DFT results

DFT (r2SCAN) gives OsSbS in P21/c a theoretical band gap E_g of 1.32 eV. In the lab, it shows a band gap of 1.2 eV (powder, 300 K, handbook value). DFT (r2SCAN) predicts that NiMoP2 in P6_3/mmc has a theoretical band gap E_g of 0.00 eV. PBE0 gives Ba2SrIn2As4 in C2/m a theoretical band gap E_g of 1.42 eV. hybrid DFT (HSE06) gives WPdNi2Ge2 in P4mm a theoretical band gap E_g of 0.00 eV.